Simulation summary

BN (space group R3m) by vdW-DF-C09 -> calculated smallest direct gap 7.507 eV; vs observed: BN (hexagonal (h-BN), P63/mmc): smallest direct gap 6.4 eV (film, 300 K, photocurrent spectroscopy)
BaCu3O4 (space group Cmmm), +4.5% uniaxial strain along [001] by PBEsol+DMFT -> calculated band gap 0.00 eV
VNi₆Bi (space group P4/mmm), (001) plane strained biaxially by -2% by WC (remark: doubtful: the average over energy may be far from the value at the Fermi level itself, and can even change the other way) -> density of states within about 0.2 eV of the Fermi level 0.801 states/eV per atom
K₂LiScI₂Br₄ (space group I4/m), (110) plane strained biaxially by +1.5% by r²SCAN -> static permittivity 15.4
V₄AuCuC₂ (space group P6̄m2) by PBEsol -> elastic constant C33 309.4 GPa, elastic constant C44 69.26 GPa, Poisson's ratio (Hill average) 0.310, longitudinal speed of sound in a polycrystal 6.053 km/s, transverse speed of sound in a polycrystal 3.174 km/s, elastic Debye temperature 466.5 K
CdHg₄Zn₃S₈ (space group R3m) by PBEsol -> shear modulus (Hill average) 20.26 GPa, Young's modulus (Hill average) 55.05 GPa, elastic constant C11 92.03 GPa, elastic constant C12 46.90 GPa, elastic constant C13 48.04 GPa
Sc₂GeTe (space group P6₃/mmc) by HSE06 (remark: doubtful: it includes the strain energy of another functional's geometry) -> energy of formation -1.21 eV/atom
CsPbBiCl6 (space group P312) by TASK -> mean electron mass 1.40 m_e
SrPbSSe (space group R3m) by WC -> hole mass (harmonic mean over directions) 0.346 m_e
Cd4SnSe5 (space group Imm2) by DD-r²SCANH -> calculated smallest direct gap 2.135 eV
InSbS₄ (space group I4̄) by PBEsol -> elastic constant C13 16.38 GPa, elastic constant C33 29.38 GPa, elastic constant C44 14.09 GPa, Poisson's ratio (Hill average) 0.257, longitudinal speed of sound in a polycrystal 2.525 km/s, transverse speed of sound in a polycrystal 1.444 km/s
CsKYInCl6 (space group R3) by r²SCAN+D3(BJ) -> mean electronic relative permittivity 2.880, long-wavelength refractive index (mean over directions) 1.697, birefringence (extraordinary less ordinary index) -0.028
Al₂Co (space group P4/mmm) by r²SCAN+rVV10 -> density of states within about 0.4 eV of the Fermi level 0.393 states/eV per atom
germanium telluride (GeTe) (space group Pmn2₁) by optB88-vdW (remark: without LO-TO splitting) -> top optical phonon 138 cm-1; vs observed: GeTe (rhombohedral, R3m): highest zone-centre phonon 122 cm⁻¹ (A1 mode, Raman)
Ba2ScVO6 (space group Fm-3m) by PET-OMAD-S (machine-learned potential) -> volume 12.8 Å³/atom
Sr₃CaMg₂ (space group P4/mmm) by AM05 -> energy of formation -0.02 eV/atom
Si₄CGe₃ (space group Amm2) by LDA -> density of states within about 0.2 eV of the Fermi level 0.091 states/eV per atom
Sr2MoO5 (space group C2), at 6 GPa by r²SCAN -> calculated smallest direct gap 3.447 eV
Ca3MgPAsI2 (space group Pm) by r²SCAN -> calculated band gap 1.73 eV
Mg₂Cd₃SeTe₄ (space group R3m), (101̄0) plane strained biaxially by +2.4% by r²SCAN -> energy relative to the unstrained cell 7.221 meV/atom, mean in-plane stress, positive in tension 1.439 GPa
RbLiZn₃O₄ (space group Cm) by PBEsol -> mean electron mass 0.28 m_e
CsH₂I (space group Pmmn), +2.4% (001) biaxial strain, out-of-plane dimension fixed by LDA -> energy relative to the unstrained cell 2.950 meV/atom, mean in-plane stress, positive in tension 0.664 GPa
AlIn₃AsSb₃ (space group Pmm2) by PET-OMAD-S (machine-learned potential) -> volume 31.3 Å³/atom
Hf₂SnSSe₅ (space group Cm), [010] axis strained uniaxially by +2% by HSE06+D3(BJ) -> calculated band gap 0.37 eV